Simulation summary

HSE predicts that ScAlN2 [P3m1] has a calculated smallest direct gap of 4.480 eV.
HSE predicts that Ga2AlNAs2 [Imm2] has a calculated smallest direct gap of 0.398 eV.
r2SCAN0+SOC predicts that ZrNaAsO5 [C2/c] has a calculated smallest direct gap of 6.335 eV.
GAM predicts that Sn2PbZnP3Sb [P1] (under biaxial strain of +0.5% in the (100) plane) (remark: doubtful: the gap is so narrow that the bands may be crossed or inverted) has a calculated smallest direct gap of 0.827 eV.
Measurements on ScNbO4 (P2/c) find an optical gap of 4.8 eV (from a fit with excitons, not a Tauc plot, at room temperature, by diffuse reflectance, on a powder). r²SCAN gives ScNbO4 [C2/m] (+2.4% biaxial strain in the (001) plane) a calculated smallest direct gap of 4.133 eV.
r²SCAN gives ottemannite (Sn2S3) [Pnma] (+1.5% uniaxial strain along [010], other dimensions held) a calculated smallest direct gap of 1.081 eV.
In experiments on V2O5 (Pmmn), the smallest direct gap is 2.3 eV (powder, diffuse reflectance). HSE06+D3(BJ) predicts that beta-divanadium pentoxide has a calculated smallest direct gap of 3.341 eV.
HSE predicts that In2Bi2S5O [P1] has a calculated smallest direct gap of 2.442 eV.
DD-PBE0 gives Ta2LiNaS4 [P-3m1] a calculated smallest direct gap of 1.949 eV.
GGA-PBEsol gives ZnCd4STe4 [R3m] a calculated smallest direct gap of 0.275 eV.
Measurements on MgSiP2 (I-42d) find a band gap of 2.03 eV (chalcopyrite). r²SCAN gives chalcopyrite magnesium silicon diphosphide a calculated smallest direct gap of 1.620 eV.
DFT-LDA predicts that BiTaLi2O6 [R3] has a calculated smallest direct gap of 1.865 eV.